Relaxed structures from a DFT study of Se on O's site in GeO2 (P42/mnm)

They can include metastable forms and reference structures, such as a clean host or a free molecule. Learned potentials proposed many of the starting structures, and made any amorphous part.

A periodic cell (Ge78O155Se, charge +3, atomic moments summing to 0.8 μB), relaxed in r2SCAN:
234
Lattice="0 13.235 2.8701 -13.235 0 2.8701 8.8233 4.4117 11.4803" pbc="T T T"
O -5.277 0.866 1.438
O -0.859 5.271 1.439
O -0.954 0.854 1.525
Ge -2.267 2.231 1.462
O 1.351 1.383 2.848
O -7.499 1.357 2.869
O -3.097 1.357 2.887
O -10.231 3.008 2.87
O -5.779 3.07 2.869
O -1.372 3.089 2.876
Ge -4.425 4.41 2.874
Ge -0.019 4.419 2.885
O -3.076 5.749 2.865
O -7.472 5.758 2.874
O 1.344 5.763 2.87
O -5.763 7.466 2.868
O -1.383 7.457 2.865
Ge -4.441 8.803 2.872
Ge -0.079 8.753 2.869
O -3.098 10.145 2.874
O -9.77 0.855 4.282
Ge -6.62 2.207 4.305
Ge -2.219 2.215 4.314
O -7.999 3.54 4.305
O -12.359 3.552 4.302
O -3.567 3.551 4.302
O 0.855 3.554 4.306
O -9.699 5.24 4.308
O -5.274 5.265 4.307
O -0.862 5.281 4.308
Ge -11.021 6.62 4.313
Ge -6.593 6.608 4.306
Ge -2.234 6.602 4.309
Ge 2.213 6.613 4.309
O -7.942 7.942 4.292
O -3.566 7.959 4.306
O 0.873 8.002 4.279
O -9.651 9.62 4.326
O -5.281 9.676 4.311
O -0.859 9.71 4.295
Ge -6.62 11.023 4.307
Ge -2.302 10.986 4.343
O -3.571 12.376 4.305
Ge 2.191 2.202 4.361
Ge -10.895 2.361 4.448
O 0.953 12.269 4.507
O -7.507 1.365 5.732
O -5.776 3.066 5.737
O -1.35 3.069 5.736
Ge -4.414 4.399 5.736
Ge -0.003 4.418 5.743
O -7.462 5.771 5.741
O -3.072 5.752 5.738
O 1.346 5.769 5.734
O -10.149 7.463 5.741
O -5.762 7.469 5.746
O -1.352 7.486 5.718
O 3.06 7.485 5.741
Ge -8.755 8.759 5.744
Ge -4.432 8.805 5.747
Ge 0.004 8.822 5.742
O -7.487 10.169 5.744
O -12.011 10.36 5.74
O -10.207 11.888 5.733
O -5.782 11.892 5.742
O -1.37 11.881 5.728
Ge -12.936 12.061 5.74
Ge -8.816 13.248 5.733
Ge -4.433 13.236 5.75
O -10.12 3.114 5.848
O 3.065 3.069 5.76
Ge -8.774 4.457 5.764
O 1.409 10.117 5.761
O -3.09 10.152 5.769
Ge -0.038 13.25 5.782
Ge -6.621 2.206 7.177
O -3.556 3.539 7.159
O -7.944 3.571 7.19
O 0.862 3.559 7.171
O 5.274 3.559 7.187
O -9.661 5.292 7.189
O -5.27 5.261 7.167
O -0.858 5.277 7.169
O 3.562 5.283 7.182
Ge -6.594 6.605 7.193
Ge -2.205 6.622 7.155
Ge 2.203 6.621 7.177
O -7.943 7.944 7.195
O -3.56 7.958 7.174
O 0.847 7.957 7.174
O -9.655 9.626 7.153
O -5.284 9.675 7.178
O -0.85 9.695 7.164
O 3.558 9.682 7.175
Ge -6.62 11.024 7.18
Ge -2.21 11.032 7.188
Ge 2.2 11.024 7.205
O -8.002 12.386 7.172
O -3.566 12.373 7.173
O 0.858 12.388 7.181
O -5.292 14.09 7.179
O -0.863 14.107 7.195
Ge -10.868 10.965 7.267
O -5.754 3.065 8.609
O -1.34 3.056 8.592
O 3.068 3.064 8.619
Ge -8.818 4.416 8.623
Ge -4.403 4.4 8.58
Ge 0.003 4.413 8.599
Ge 4.4 4.412 8.613
O 5.793 5.738 8.63
O -7.463 5.757 8.624
O -3.065 5.75 8.584
O 1.348 5.763 8.608
O -5.75 7.473 8.62
O -1.355 7.484 8.589
O 3.061 7.484 8.611
Ge -8.802 8.793 8.634
Ge -4.411 8.826 8.607
Ge -0.005 8.826 8.605
Ge 4.39 8.847 8.608
O -7.495 10.174 8.61
O -3.063 10.166 8.611
O 1.34 10.171 8.617
O -5.779 11.893 8.606
O -1.353 11.891 8.611
O 3.061 11.891 8.617
Ge -8.814 13.247 8.627
Ge -4.419 13.233 8.612
Ge -0.008 13.229 8.625
Ge 4.409 13.24 8.617
O -3.071 14.578 8.606
O 1.337 14.58 8.63
O -10.106 11.867 8.661
O -3.544 3.522 10.005
O 0.876 3.565 10.031
O -5.26 5.269 10.03
O -0.86 5.271 10.033
O 3.556 5.283 10.048
Ge -2.211 6.616 9.993
Ge 2.197 6.627 10.039
Ge 6.53 6.702 10.039
O -3.561 7.96 10.045
O 0.854 7.97 10.04
O -5.274 9.693 10.037
O -0.86 9.688 10.039
O 3.535 9.695 10.046
Ge -6.626 11.036 10.047
Ge -2.213 11.03 10.046
Ge 2.197 11.036 10.048
O -3.566 12.368 10.043
O 0.856 12.371 10.048
O 5.262 12.376 10.049
O -9.699 14.096 10.048
O -5.282 14.093 10.042
O -0.861 14.088 10.046
O 3.542 14.091 10.046
Ge -2.203 15.434 10.031
Ge -6.612 6.621 10.05
O -7.965 7.953 10.067
O 5.229 7.994 10.053
O -7.955 12.397 10.056
Ge 2.205 15.445 10.063
Ge -4.398 4.38 11.396
O -3.055 5.74 11.434
O -1.334 7.489 11.425
Ge 0.02 4.418 11.455
Ge 4.39 4.419 11.483
O 1.336 5.768 11.485
O 5.767 5.766 11.473
O -5.782 7.505 11.485
O 3.045 7.486 11.482
O 7.468 7.491 11.486
Ge -4.424 8.842 11.465
Ge 0.012 8.847 11.468
Ge 4.371 8.849 11.485
O -7.48 10.173 11.482
O -3.064 10.163 11.483
O 1.346 10.169 11.486
O 5.751 10.165 11.473
O -5.767 11.893 11.484
O -1.345 11.88 11.48
O 3.057 11.881 11.482
O 7.475 11.888 11.492
Ge -4.421 13.232 11.476
Ge 0.003 13.23 11.473
Ge 4.384 13.221 11.477
O -7.482 14.591 11.482
O -3.061 14.563 11.46
O 1.346 14.581 11.484
O 5.743 14.568 11.451
Ge -2.148 6.67 12.812
O -0.912 5.247 12.914
O -5.196 5.384 12.883
Ge 2.199 6.624 12.914
O 0.823 7.95 12.919
O -3.556 7.968 12.911
O 5.242 7.975 12.908
O -5.274 9.69 12.913
O -0.88 9.658 12.923
O 3.539 9.687 12.925
Ge -6.628 11.044 12.913
Ge -2.208 11.038 12.909
Ge 2.204 11.027 12.914
Ge 6.584 11.02 12.904
O -3.568 12.361 12.91
O 0.867 12.36 12.904
O 5.259 12.377 12.911
O -5.258 14.112 12.924
O -0.84 14.073 12.907
O 3.545 14.091 12.916
O 7.967 14.119 12.917
Ge -2.189 15.408 12.87
Ge 2.201 15.439 12.918
Ge 6.521 15.391 12.883
Ge -6.617 15.451 12.904
O 5.254 16.781 12.926
Se -4.049 5.581 14.244
Ge -4.411 8.882 14.347
Ge -4.405 13.231 14.343
Ge 0.028 13.201 14.329
O -2.985 14.503 14.316
O -1.28 16.268 14.289
O 7.384 16.26 14.344
Ge 0.025 8.853 14.35
O -3.064 10.186 14.358
O -1.341 11.88 14.354
O 1.336 14.579 14.355
O -5.785 16.326 14.377
O 3.05 16.301 14.357
O -3.481 16.621 15.557
Ge -2.041 15.366 15.684
O -3.539 12.412 15.808
O 0.834 16.787 15.783

A periodic cell (Ge32O63Se, charge +4), relaxed in r2SCAN with forces of up to 0.33 eV/Å left:
96
Lattice="0 8.8233 -5.7402 8.8233 0 -5.7402 -8.8233 0 -5.7402" pbc="T T T"
O 0.896 8.063 -15.852
O 1.318 5.761 -14.353
O -1.3 7.467 -14.376
O 3.043 7.468 -14.353
Ge 4.372 8.816 -14.326
O 0.846 3.594 -12.894
O -0.85 5.253 -12.919
Ge -2.148 6.607 -12.907
Ge 2.176 6.624 -12.906
O -3.472 7.918 -12.915
O 0.868 7.974 -12.917
O 5.256 7.957 -12.907
O -1.323 3.028 -11.496
Ge -4.41 4.423 -11.476
O 1.333 5.738 -11.461
O -3.05 5.76 -11.476
O -1.309 7.438 -11.462
O -5.754 7.462 -11.481
O 3.047 7.457 -11.462
Ge -4.339 8.677 -11.451
Ge 8.61 8.671 -11.484
Ge 0.003 8.805 -11.474
Ge 4.374 8.819 -11.474
Ge -0.056 4.453 -11.438
Ge 4.42 4.59 -11.365
O 3.139 3.162 -11.299
O -0.834 0.881 -10.08
O 0.876 3.472 -10.07
O -5.29 5.317 -10.08
Ge -6.648 6.631 -10.053
Ge -2.201 6.581 -10.06
O 5.289 7.929 -10.08
Ge -2.236 2.227 -10.049
O -3.534 3.601 -10.037
O 5.291 3.616 -10.009
O -0.872 5.224 -10.007
O 3.545 5.329 -9.958
Ge 2.168 6.632 -10.02
Ge 6.618 6.58 -10.01
O -3.539 7.952 -9.995
O 0.846 7.98 -10.019
Ge 2.348 2.316 -9.839
O -5.705 3.137 -8.691
Ge 8.766 4.434 -8.655
Ge -4.417 4.559 -8.68
Ge 0.035 0.002 -8.627
O -3.103 1.346 -8.594
O 1.366 1.371 -8.584
O 5.669 1.38 -8.624
O -1.365 3.044 -8.598
Ge -0.006 4.386 -8.579
Ge 4.45 4.459 -8.551
O -3.063 5.745 -8.603
O 1.308 5.762 -8.589
O 5.782 5.772 -8.584
O -1.362 7.386 -8.607
O 3.049 7.464 -8.586
Ge -0.152 8.734 -8.648
Ge 4.477 8.684 -8.644
O 3.124 3.11 -8.473
O -5.211 0.668 -7.178
O -0.84 0.817 -7.182
O 3.518 0.845 -7.154
Ge -2.116 2.124 -7.174
Ge 6.539 2.205 -7.171
O -3.712 3.447 -7.157
O 0.855 3.535 -7.155
O -0.898 5.234 -7.169
O -5.279 5.263 -7.156
Ge -2.246 6.589 -7.183
Ge 2.201 6.598 -7.162
O 0.86 8.069 -7.152
Ge 2.197 2.199 -7.1
Ge -5.255 2.409 -7.13
O 5.295 3.586 -7.145
O 3.554 5.284 -7.144
Se -7.556 1.903 -6.968
O -3.152 1.368 -5.763
O 1.325 1.344 -5.69
O 5.708 1.358 -5.713
O -1.38 3.044 -5.746
O 3.079 3.058 -5.707
Ge -0.013 4.4 -5.747
O -3.054 5.75 -5.739
O 1.294 5.792 -5.739
O -1.392 7.37 -5.735
O -5.349 0.845 -4.361
O -0.955 0.807 -4.331
Ge -2.244 2.214 -4.299
Ge 2.215 2.216 -4.307
O 0.859 3.552 -4.292
O -0.896 5.239 -4.325
O 3.517 0.826 -4.242
O 1.13 1.373 -2.882
O -1.333 3.017 -2.851
O -1.036 0.745 -1.454

A periodic cell (Ge32O63Se, charge +4), relaxed in HSE06 with forces of up to 0.11 eV/Å left:
96
Lattice="0 8.8233 -5.7402 8.8233 0 -5.7402 -8.8233 0 -5.7402" pbc="T T T"
O 0.956 7.865 -15.599
O -1.356 7.507 -14.369
Ge 0.025 8.803 -14.283
O 0.87 3.524 -12.911
O -0.83 5.283 -12.921
Ge 2.224 6.614 -12.889
Ge -2.189 6.657 -12.904
O -3.573 8.005 -12.919
O 0.879 7.974 -12.893
O 5.295 7.998 -12.901
Se 0.15 1.089 -11.48
O 2.977 2.981 -11.48
O -1.323 3.063 -11.48
Ge -4.384 4.43 -11.48
Ge 0.027 4.467 -11.48
O -3.047 5.798 -11.481
O 1.37 5.757 -11.48
O 5.746 5.758 -11.48
O 7.413 7.423 -11.48
O -5.784 7.492 -11.48
O -1.342 7.501 -11.48
O 3.087 7.463 -11.48
O -0.861 0.956 -10.053
O 5.242 3.54 -10.051
O 3.559 5.231 -10.06
O -5.236 5.266 -10.062
Ge 2.224 6.614 -10.072
Ge -2.19 6.657 -10.057
O 0.879 7.974 -10.068
O 5.295 7.998 -10.06
Ge -2.294 2.306 -10.026
O 0.87 3.524 -10.049
O -3.545 3.62 -10.047
O -0.83 5.283 -10.04
Ge 6.542 6.599 -10.014
O -3.574 8.006 -10.042
Ge 2.339 2.353 -9.9
Ge -6.444 6.584 -9.946
O -5.712 3.115 -8.702
O 3.143 7.454 -8.669
Ge 0.025 8.803 -8.677
Ge -4.399 0.021 -8.627
Ge 4.424 0.022 -8.593
O -3.067 1.373 -8.618
O 1.357 1.384 -8.629
O 5.757 1.373 -8.602
O -1.373 3.099 -8.597
O 7.451 3.098 -8.624
Ge -8.816 4.43 -8.618
Ge -4.371 4.449 -8.594
Ge 0.008 4.43 -8.603
Ge 4.452 4.449 -8.627
O -7.398 5.719 -8.585
O 1.426 5.718 -8.636
O -3.066 5.783 -8.633
O 5.757 5.783 -8.587
O -5.681 7.454 -8.552
O -1.356 7.508 -8.592
O 3.111 3.115 -8.519
O 0.955 7.862 -7.362
Ge -6.484 2.352 -7.32
Ge 2.38 6.584 -7.275
O -5.342 0.872 -7.167
O -0.842 0.869 -7.182
O 3.555 0.868 -7.173
Ge -2.211 2.201 -7.18
Ge 6.53 2.306 -7.194
O -3.581 3.54 -7.17
O 0.861 3.591 -7.153
O 5.278 3.62 -7.173
O -5.265 5.231 -7.161
O -0.852 5.305 -7.167
O 3.587 5.266 -7.159
Ge -2.282 6.599 -7.206
Ge 2.205 2.211 -7.137
Ge -4.407 0.035 -5.741
Ge 0.008 0.007 -5.741
Ge 4.413 0.019 -5.74
O -3.069 1.36 -5.74
O 1.343 1.367 -5.74
O 5.759 1.41 -5.74
O -1.379 3.05 -5.74
O 3.076 3.079 -5.74
Ge -0.082 4.34 -5.74
Ge -4.376 4.433 -5.74
O 1.238 5.953 -5.74
Ge 0.311 7.573 -5.74
O -5.341 0.872 -4.314
O -0.842 0.868 -4.299
O 3.555 0.867 -4.308
Ge -2.21 2.2 -4.301
Ge 2.205 2.211 -4.344
O 0.86 3.591 -4.327
O -0.852 5.304 -4.314
O 1.358 1.384 -2.851
O -0.861 0.958 -1.428

A periodic cell (Ge32O63Se, charge +3, net moment 1 μB), relaxed in HSE06 with forces of up to 0.33 eV/Å left:
96
Lattice="0 8.8233 -5.7402 8.8233 0 -5.7402 -8.8233 0 -5.7402" pbc="T T T"
O 0.943 7.867 -15.597
Ge 0.002 4.439 -14.36
O -1.369 7.485 -14.352
O 0.848 3.553 -12.926
O -0.844 5.293 -12.921
Ge -2.198 6.65 -12.9
Ge 2.21 6.628 -12.898
O -3.579 7.987 -12.911
O 0.859 7.992 -12.921
O 5.284 7.988 -12.903
Se 0.341 1.175 -11.604
O 2.987 2.999 -11.477
O -1.352 3.096 -11.474
Ge -4.37 4.408 -11.465
Ge 0.005 4.469 -11.484
O -3.051 5.783 -11.472
O 1.362 5.761 -11.489
O 5.748 5.759 -11.475
O -5.8 7.496 -11.483
O -1.355 7.497 -11.477
O 3.076 7.47 -11.485
O 3.558 5.237 -10.058
O -5.248 5.251 -10.057
Ge -2.199 6.649 -10.052
Ge 2.218 6.611 -10.075
O 0.862 7.957 -10.084
O 5.29 7.992 -10.057
Ge -2.237 2.239 -10.016
O 0.87 3.544 -10.049
O 5.236 3.538 -10.046
O -3.549 3.575 -10.033
O -0.831 5.293 -10.035
Ge -6.462 6.58 -9.952
Ge 6.549 6.608 -10.012
O -3.586 7.999 -10.045
O -0.934 0.883 -9.944
Ge 2.342 2.377 -9.898
O -5.746 3.086 -8.657
O 3.131 7.451 -8.668
Ge 0.02 8.805 -8.696
Ge -4.399 0.019 -8.623
Ge -0.03 0.029 -8.577
Ge 4.421 0.02 -8.595
O -3.095 1.381 -8.59
O 1.366 1.408 -8.628
O 5.773 1.36 -8.593
O -1.373 3.104 -8.583
O 7.444 3.108 -8.626
Ge -4.39 4.414 -8.591
Ge -0.001 4.426 -8.601
Ge 4.455 4.451 -8.619
O -7.405 5.722 -8.588
O 1.433 5.695 -8.643
O -3.074 5.771 -8.632
O 5.749 5.777 -8.59
O -5.689 7.457 -8.561
O -1.378 7.516 -8.598
O 3.112 3.126 -8.511
O 0.917 7.806 -7.399
Ge -6.558 2.271 -7.281
Ge 2.364 6.569 -7.274
O -5.328 0.85 -7.173
O -0.857 0.879 -7.159
O 3.559 0.87 -7.176
Ge -2.219 2.206 -7.171
Ge 6.554 2.302 -7.18
O -3.58 3.545 -7.159
O 5.276 3.606 -7.172
O -5.265 5.243 -7.164
O -0.856 5.303 -7.169
Ge -2.283 6.593 -7.206
Ge 2.2 2.209 -7.133
O 0.861 3.598 -7.146
O 3.591 5.265 -7.146
Ge 0.003 0.004 -5.756
O 5.777 1.388 -5.751
Ge -4.411 0.032 -5.742
Ge 4.421 0.021 -5.742
O -3.079 1.363 -5.731
O 1.345 1.363 -5.743
O -1.387 3.061 -5.733
O 3.077 3.076 -5.738
Ge -4.393 4.429 -5.741
Ge -0.083 4.354 -5.738
O 1.225 5.967 -5.739
O -1.401 7.432 -5.749
Ge 0.312 7.647 -5.743
O -5.342 0.88 -4.313
O -0.851 0.865 -4.316
O 3.567 0.867 -4.314
Ge -2.214 2.202 -4.296
Ge 2.212 2.213 -4.342
O 0.86 3.6 -4.33
O -0.858 5.307 -4.313
O 1.362 1.355 -2.919
O -0.777 0.997 -1.479

A periodic cell (Ge32O63Se, charge +2), relaxed in HSE06 with forces of up to 0.25 eV/Å left:
96
Lattice="0 8.8233 -5.7402 8.8233 0 -5.7402 -8.8233 0 -5.7402" pbc="T T T"
O 1.034 8.134 -15.781
O -1.287 7.426 -14.371
O 0.879 3.468 -12.903
O -0.823 5.229 -12.919
Ge -2.169 6.618 -12.919
Ge 2.207 6.605 -12.936
O -3.51 7.976 -12.935
O 0.868 7.962 -12.903
O 5.305 7.957 -12.918
O -1.323 3.016 -11.475
Ge 0.034 4.407 -11.479
O 1.368 5.736 -11.503
O -3.044 5.762 -11.499
O 3.07 7.433 -11.498
O -5.724 7.475 -11.51
O -1.327 7.456 -11.491
Ge 4.368 8.742 -11.49
Ge -4.356 8.811 -11.482
Ge 0.003 8.818 -11.464
O -3.57 3.585 -10.082
O 5.25 3.553 -10.055
O -0.851 5.247 -10.057
O 3.554 5.242 -10.072
O -5.235 5.278 -10.052
Ge -6.533 6.595 -10.067
Ge -2.183 6.614 -10.067
Ge 2.212 6.594 -10.06
O 0.88 7.94 -10.087
O 5.311 7.955 -10.057
Ge -2.26 2.353 -9.952
O 0.842 3.537 -10.03
Ge 6.601 6.536 -10.022
O -3.528 7.96 -10.047
Ge 2.215 2.252 -9.937
O -1.059 0.879 -9.796
O -5.706 3.093 -8.686
O 1.396 5.702 -8.652
O 3.107 7.449 -8.654
O -3.13 1.435 -8.58
O 5.726 1.412 -8.636
O -1.368 3.123 -8.557
O 3.076 3.068 -8.571
Ge -8.792 4.41 -8.621
Ge -4.389 4.442 -8.606
Ge 0.018 4.435 -8.6
Ge 4.4 4.428 -8.63
O -3.057 5.732 -8.634
O 5.774 5.74 -8.596
O -7.472 5.79 -8.642
O -5.717 7.447 -8.602
O -1.365 7.442 -8.626
Ge 0.059 8.741 -8.631
Ge 4.441 8.806 -8.63
Ge 0.004 0.02 -8.529
O 1.342 1.373 -8.491
Ge -6.448 2.263 -7.297
Ge 6.581 2.345 -7.264
O 0.83 7.834 -7.317
O -5.219 0.856 -7.196
O -3.578 3.553 -7.167
O 0.865 3.577 -7.158
O 5.246 3.569 -7.164
O -5.281 5.238 -7.18
O -0.836 5.285 -7.165
O 3.559 5.28 -7.196
Ge -2.218 6.547 -7.218
Ge 2.177 6.638 -7.22
O -0.872 0.846 -7.136
O 3.611 0.862 -7.149
Ge -2.208 2.21 -7.148
Ge 2.212 2.214 -7.126
Ge 4.391 4.467 -5.765
O -3.059 5.741 -5.751
Ge 7.718 0.316 -5.741
O 5.984 1.215 -5.747
O -3.052 1.349 -5.732
O 1.367 1.342 -5.725
O -5.806 2.994 -5.745
O -1.346 3.066 -5.736
O 3.072 3.075 -5.734
Ge -4.401 4.404 -5.744
Ge 0.028 4.424 -5.737
O 1.379 5.784 -5.729
O -1.38 7.424 -5.735
Se -7.616 0.624 -5.55
O -5.242 0.84 -4.291
O -0.824 0.839 -4.292
O 3.616 0.859 -4.342
Ge -2.186 2.195 -4.322
Ge 2.213 2.191 -4.333
O 0.874 3.557 -4.302
O -0.836 5.271 -4.319
Ge -4.382 0.002 -2.87
O 1.42 1.343 -2.873
O -1.361 3.124 -2.917
O -0.962 0.924 -1.641

A periodic cell (Ge32O63Se, charge +1, net moment 1 μB), relaxed in HSE06 with forces of up to 0.29 eV/Å left:
96
Lattice="0 8.8233 -5.7402 8.8233 0 -5.7402 -8.8233 0 -5.7402" pbc="T T T"
O 0.739 7.857 -15.757
O 3.032 7.504 -14.368
O -1.389 7.463 -14.346
Ge 0 8.816 -14.339
O 0.88 3.583 -12.927
O -0.847 5.272 -12.914
Ge -2.193 6.631 -12.899
Ge 2.211 6.622 -12.922
O 5.246 7.94 -12.922
O -3.563 7.956 -12.911
O 0.845 7.96 -12.915
O -1.308 3.037 -11.481
O 3.107 3.155 -11.481
Ge -4.409 4.428 -11.481
Ge 0.007 4.444 -11.481
O -3.037 5.767 -11.481
O 1.367 5.762 -11.481
O 7.319 7.357 -11.481
O -1.347 7.487 -11.481
O 3.053 7.476 -11.481
O -5.83 7.562 -11.482
Ge 8.503 8.584 -11.481
Ge -0.006 8.819 -11.481
Ge 4.401 8.819 -11.481
O -3.545 3.572 -10.065
O -5.244 5.308 -10.067
Ge -2.193 6.631 -10.063
O -3.563 7.956 -10.052
O -0.909 0.802 -10.039
Ge -2.216 2.217 -10.049
O 0.88 3.585 -10.035
O 5.265 3.558 -10.023
O -0.847 5.273 -10.049
O 3.574 5.286 -10.022
Ge -6.632 6.611 -10.043
Ge 2.211 6.622 -10.04
Ge 6.549 6.553 -10.001
O 5.246 7.94 -10.041
O 0.845 7.96 -10.048
Ge 2.333 2.396 -9.904
O -5.724 3.131 -8.716
Ge -4.4 0.002 -8.616
O -3.046 1.353 -8.621
O 1.387 1.377 -8.574
O 5.776 1.353 -8.601
O -1.337 3.06 -8.625
O 7.486 3.06 -8.597
Ge -4.381 4.45 -8.636
Ge -0.005 4.424 -8.603
Ge 4.442 4.45 -8.587
Ge 8.818 4.424 -8.619
O -7.454 5.739 -8.607
O -3.062 5.746 -8.648
O 1.369 5.74 -8.615
O 5.762 5.745 -8.574
O -1.389 7.463 -8.616
O 3.032 7.504 -8.595
Ge 0 8.816 -8.624
O 3.099 3.131 -8.507
Ge -6.489 2.394 -7.318
O -5.175 0.925 -7.202
O -0.847 0.858 -7.18
O 3.571 0.863 -7.169
Ge -2.199 2.215 -7.187
Ge 6.607 2.217 -7.174
O -3.558 3.558 -7.2
O 0.844 3.56 -7.17
O 5.278 3.572 -7.157
O -5.249 5.286 -7.201
O -0.873 5.268 -7.178
O 3.579 5.308 -7.155
Ge -2.274 6.553 -7.221
Ge 2.192 6.611 -7.179
O 0.739 7.858 -7.205
Ge 2.189 2.189 -7.135
Ge -4.35 0.024 -5.741
Se -7.37 1.078 -5.741
O 1.343 1.333 -5.741
O 5.777 1.337 -5.741
O -3.025 1.354 -5.741
O -1.358 3.071 -5.741
O 3.048 3.066 -5.741
Ge -4.39 4.433 -5.741
Ge -0.009 4.405 -5.741
O -3.089 5.72 -5.741
O 1.352 5.756 -5.741
O -5.177 0.925 -4.281
O -0.847 0.858 -4.302
O 3.571 0.863 -4.314
Ge -2.198 2.215 -4.295
Ge 2.189 2.188 -4.347
O 0.844 3.56 -4.312
O -0.873 5.268 -4.304
Ge -4.401 0.002 -2.867
O 1.387 1.376 -2.908
O -0.908 0.802 -1.444

A periodic cell (Ge32O63Se), relaxed in HSE06 with forces of up to 0.18 eV/Å left:
96
Lattice="0 8.8233 -5.7402 8.8233 0 -5.7402 -8.8233 0 -5.7402" pbc="T T T"
O 0.728 7.842 -15.732
O 3.041 7.502 -14.364
O -1.391 7.46 -14.34
Ge 0.003 8.81 -14.338
O 0.857 3.605 -12.935
O -0.86 5.279 -12.913
Ge -2.206 6.628 -12.901
Ge 2.212 6.625 -12.923
O 5.251 7.95 -12.919
O -3.547 7.951 -12.91
O 0.845 7.955 -12.907
O -1.322 3.045 -11.481
O 3.099 3.174 -11.481
Ge -4.42 4.429 -11.481
Ge 0.001 4.442 -11.481
Ge 4.43 4.434 -11.481
O -3.05 5.758 -11.481
O 1.367 5.765 -11.481
O -5.743 7.449 -11.481
O 7.349 7.398 -11.481
O -1.349 7.478 -11.481
O 3.057 7.48 -11.481
Ge 8.505 8.696 -11.481
Ge -0.01 8.817 -11.481
O -3.555 3.566 -10.06
O -5.26 5.282 -10.052
O -0.86 5.279 -10.05
Ge -2.206 6.628 -10.062
O -3.547 7.951 -10.052
O 0.845 7.956 -10.056
O -0.943 0.807 -10.005
Ge -2.214 2.224 -10.043
O 0.857 3.605 -10.028
O 5.269 3.563 -10.028
O 3.578 5.295 -10.026
Ge -6.635 6.621 -10.044
Ge 2.213 6.625 -10.04
Ge 6.565 6.572 -10.007
O 5.251 7.95 -10.044
Ge 2.269 2.369 -9.945
O -5.749 3.113 -8.68
Ge -4.385 0.007 -8.612
O -3.038 1.364 -8.624
O 1.369 1.366 -8.561
O 5.786 1.364 -8.598
O -1.341 3.075 -8.616
O 7.482 3.075 -8.606
Ge -4.394 4.437 -8.627
Ge -0.009 4.435 -8.603
Ge 4.429 4.437 -8.596
Ge 8.814 4.435 -8.62
O -7.451 5.74 -8.604
O -3.065 5.744 -8.636
O 1.372 5.74 -8.619
O 5.758 5.744 -8.586
O -1.39 7.46 -8.623
O 3.041 7.502 -8.599
Ge 0.003 8.81 -8.625
O 3.074 3.114 -8.542
Ge -6.555 2.37 -7.278
O -5.108 0.936 -7.228
O -0.85 0.853 -7.176
O 3.573 0.866 -7.168
Ge -2.2 2.214 -7.183
Ge 6.609 2.223 -7.179
O -3.554 3.564 -7.194
O 0.845 3.565 -7.171
O 5.269 3.566 -7.162
O -5.246 5.295 -7.196
O -0.869 5.276 -7.175
O 3.564 5.282 -7.17
Ge -2.258 6.572 -7.215
Ge 2.188 6.621 -7.179
O 0.729 7.842 -7.231
Ge 2.19 2.19 -7.144
Ge -4.375 0.024 -5.741
Ge 4.403 0.006 -5.741
Se -7.237 0.943 -5.741
O 1.343 1.337 -5.741
O 5.776 1.344 -5.741
O -3.012 1.352 -5.741
O -1.353 3.076 -5.741
O 3.047 3.064 -5.741
Ge -0.003 4.411 -5.741
O -3.078 5.735 -5.741
O 1.35 5.754 -5.741
O -5.108 0.936 -4.254
O -0.85 0.853 -4.306
O 3.573 0.866 -4.314
Ge -2.2 2.214 -4.298
Ge 2.189 2.189 -4.338
O 0.845 3.565 -4.311
O -0.869 5.276 -4.308
Ge -4.385 0.007 -2.87
O 1.369 1.366 -2.921
O -0.943 0.806 -1.477
